When RbB$_{2}$F$_{7}$ (No. 5) is calculated with r2SCAN+rVV10, the computed minimum vertical gap between the valence and conduction bands is 9.09 eV.
We ran HSE06 hybrid DFT on Ca$_{5}$Sn$_{2}$As$_{6}$ (No. 55) and found that its computed minimum vertical gap between the valence and conduction bands is 0.60 eV and its computed fundamental gap including spin–orbit effects is 0.52 eV.
We ran HSE06 hybrid DFT on La$_{4}$BiO$_{4}$(SO$_{4}$)(OH)S$_{2}$ (No. 14) and found that its computed minimum vertical gap between the valence and conduction bands is 1.39 eV.
When defect chalcopyrite CdAl2Se4 (I-4) is calculated with HSE06 hybrid DFT, the computed minimum vertical gap between the valence and conduction bands is 3.08 eV. When it is measured, the band gap is 3.08 eV (13 K, optical energy gap).
When defect chalcopyrite HgAl$_{2}$S$_{4}$ is calculated with HSE06 hybrid DFT, the computed minimum vertical gap between the valence and conduction bands is 3.28 eV.
We ran PBE0 on CaLaO(BO$_{3}$) (No. 190) and found that its computed minimum vertical gap between the valence and conduction bands is 5.82 eV and its ρ$_{calc}$ is 4.47 g/cm3.
We ran HSE06 hybrid DFT on ThOTe (No. 129) and found that its computed minimum vertical gap between the valence and conduction bands is 1.42 eV. When ThOTe (P4/nmm) is measured, the optical gap is 1.45 eV (at an unstated temperature, by optical absorption, on a single crystal).
We ran HSE06 hybrid DFT on Cs$_{3}$BaHTe$_{2}$ (No. 107) and found that its computed minimum vertical gap between the valence and conduction bands is 2.70 eV.
We ran HSE06 hybrid DFT on monoclinic BaBiO$_{3}$ (No. 12) and found that its computed minimum vertical gap between the valence and conduction bands is 1.78 eV.
When Rb$_{2}$AuAs (No. 63) is calculated with r2SCAN+rVV10, the computed minimum vertical gap between the valence and conduction bands is 1.20 eV.
When KNa2Ag3P2 (R-3m) is calculated with HSE06 hybrid DFT, the computed minimum vertical gap between the valence and conduction bands is 1.24 eV.
When Zn2GaPS2 (Imm2) is calculated with HSE06 hybrid DFT, the computed minimum vertical gap between the valence and conduction bands is 3.10 eV.
We ran HSE06 hybrid DFT on NaBiMo$_{2}$O$_{8}$ (No. 82) and found that its computed minimum vertical gap between the valence and conduction bands is 4.12 eV.
When TlPt$_{2}$S$_{3}$ (No. 164) is calculated with HSE06 hybrid DFT, the computed minimum vertical gap between the valence and conduction bands is 1.58 eV.
When WSb$_{2}$O$_{6}$ (No. 7) is calculated with HSE06 hybrid DFT, the computed minimum vertical gap between the valence and conduction bands is 2.88 eV. When WSb2O6 (P-1) is measured, the band gap is 2.42 eV (nanostructure, UV-vis absorption edge of a suspension).
We ran r2SCAN+rVV10 on tetragonal SnHgTl2Te4 (I-42m) and found that its computed minimum vertical gap between the valence and conduction bands is 0.61 eV.